## CuF3 (space group C2/m), sheet, 2 layers
DFT (LDA) results
remark: doubtful
work function φ: 9.08 eV

## Pd3AuSn (space group C2/c)
DFT-HSE06 results
remark: doubtful: it includes the strain energy of another functional's geometry
formation enthalpy: -0.50 eV per atom

## ordered K2.5Na0.5P (space group P3m1)
DFT-PBEsol results
remark: doubtful: the gap is so narrow that the bands may be inverted
hole effective mass (harmonic mean over directions): 1.708 m0

## AgC4N3 (silver tricyanomethanide) (space group Ima2), Ge_C (site 3 of 3), on 1 of 32 sublattice sites
DD-RSH-CAM results
remark: doubtful
calculated largest energy gap near the Fermi level: 2.848 eV

## CoNiTe4 (space group C2/m)
DFT-PBEsol results
lattice parameter a: 12.31 Å
b-axis length: 3.800 Å
c-axis length: 6.587 Å
ρ: 8.003 g/cc
average nearest-neighbor distance ⟨d_NN⟩: 2.524 Å
lattice angle β of the conventional cell: 122.3 degrees

## MgCd4Se5 (space group I-4), (100) surface, 14.4 Å film
HISS results
electron affinity (EA): 4.65 eV

## SrMg5S6 (space group C2/m)
PET-OMAD-S (machine-learned potential) results
compression modulus: 68 GPa

## MnFe2Ni(11-20) surface (space group P3m1), 6.1 Å thick
DFT-HSE06 results
magnetization M: 2.76 Bohr magnetons per atom

## PdAgSn4 (space group P4/mmm), Pb substituting for Sn, 1 in 16
DFT-r2SCAN results
lattice parameter a: 4.661 Å
c-axis length: 6.698 Å
average nearest-neighbor distance at the 10-coordinate dopant site: 3.169 Å
change in average atomic volume: 0.677 %

## Co7Pd3 (space group P-6m2), Fe_Co (site 3 of 4), 14.3% Fe-doped
DFT-r2SCAN results
density of electronic states g(E) within roughly 0.4 eV on either side of the Fermi level: 0.819 states/eV per atom
spin polarisation near the Fermi level: -66.23 %
total spin moment m_s of the cell: 14.69 Bohr magnetons
maximum site-projected spin moment: 3.083 Bohr magnetons

## Li6AgPdGa4Al6 (space group P-62m)
DFT-HSE06 results
density of electronic states g(E) within roughly 0.4 eV on either side of the Fermi level: 0.244 states/eV per atom
isotropic shear modulus μ (Hill approximation): 34.21 GPa
E_VRH: 87.28 GPa
elastic constant C11: 151.4 GPa
elastic constant C12: 34.48 GPa
elastic constant C13: 29.00 GPa

## Sc3HfC2S2 (space group P3m1), Te_S (next to 3 Hf and 3 Sc), on 1 of 8 sublattice sites
DFT-r2SCAN results
lattice parameter a: 3.450 Å
c-axis length: 12.10 Å
average nearest-neighbor distance at the 6-coordinate dopant site: 2.796 Å
change in average atomic volume: 2.630 %

## stannite CZTSe, Ge_Se, 25% Ge-doped
DFT-r2SCAN results
lattice parameter a: 5.606 Å
c-axis length: 11.73 Å
average nearest-neighbor distance at the 4-coordinate dopant site: 2.469 Å
change in average atomic volume: -0.653 %

## AgAlO2 (silver aluminate) (space group P6_3/mmc), Se_O, on 1 of 16 sublattice sites
DFT-r2SCAN results
remark: doubtful
substitution energy: 5.46 eV

## Ni2AuZn (space group Pmmn), (100) surface, 6.4 Å film
DFT-HSE06 results
work function φ: 4.82 eV

## Y2PtN2 (space group I4/mmm)
DFT-HSE06 results
density of electronic states g(E) within roughly 0.4 eV on either side of the Fermi level: 0.045 states/eV per atom

## BaIn2O4 (space group P2_1/m)
DFT-r2SCAN results
calculated largest energy gap near the Fermi level: 2.802 eV
calculated energy separation between the highest filled and lowest empty states: 2.802 eV
experimental value: BaIn2O4 (monoclinic, P21/c): band gap = 2.8 eV (powder, diffuse reflectance)

## Mn2AlSi (space group P4/mmm)
DFT-PBEsol results
elastic constant C12: 157.8 GPa
elastic constant C13: 178.2 GPa
elastic constant C33: 238.7 GPa
elastic constant C44: 120.0 GPa
maximum site-projected spin moment: 1.255 Bohr magnetons
Poisson's ratio ν_H in the Hill approximation: 0.324

## Ni2VP3(110) surface (space group Pmc2_1), 9.0 Å thick
DFT-r2SCAN results
specific surface energy: 1.12 J/m^2

## CrAl2 (space group Cmcm)
DFT-r2SCAN results
lattice parameter a: 3.120 Å
b-axis length: 13.06 Å
c-axis length: 4.159 Å

## rock-salt plutonium monophosphide
DFT (LDA) results
density of electronic states g(E) within roughly 0.4 eV on either side of the Fermi level: 2.926 states/eV per atom
spin polarisation near the Fermi level: 92.37 %
maximum site-projected spin moment: 4.413 Bohr magnetons
experimental value: ordered moment = 0.77 μB (NaCl type, for Pu, neutron diffraction)

## MoSi5C6 (space group P3m1)
MS-PBEl results
density of electronic states g(E) within roughly 0.4 eV on either side of the Fermi level: 0.172 states/eV per atom

## YMn6Ge6 (space group P6/mmm)
DFT-PBEsol results
magnetization M: 0.87 Bohr magnetons per atom

## Sr2Ti2As2OF2 (space group I4/mmm), (100) surface, 6.0 Å film
DFT-HSE06 results
calculated electronic band gap: 0.00 eV